Calculated properties

At the AM05 level, AuSbAsCl in R3m shows a volume of 23.8 Å³ per atom. At the DFT-PBE level, low kalsilite (AlKSiO4) shows a volume of 14.9 Å³ per atom. When it is measured, the volume is 14.32 Å³/atom (diffraction). At the Tersoff (force field) level, Ge3Si11 in R3m (under uniaxial strain of -1% in the [0001] direction) shows a volume of 20.4 Å³ per atom. At the DFT (LDA) level, the gallium aluminum nitride Ga2AlN3 in P3m1 shows a volume of 10.8 Å³ per atom. At the DFT-PBE level, the rubidium silver bismuth oxide RbAgBi2O4 in C2 shows a volume of 25.4 Å³ per atom. At the PBE+D3(BJ) level, the lithium carbide LiC in Immm (under uniaxial strain of +3% in the [001] direction) shows a volume of 11.4 Å³ per atom. As measured, unstrained LiC (Immm) has a volume of 11.99 Å³/atom (diffraction). According to AM05, the lutetium fluoride LuF3 in Pm-3m has a volume of 19.6 Å³ per atom. According to DFT-PBE, the lutetium zinc thallium carbide LuZnTlC2 in P-4m2 has a volume of 18.4 Å³ per atom.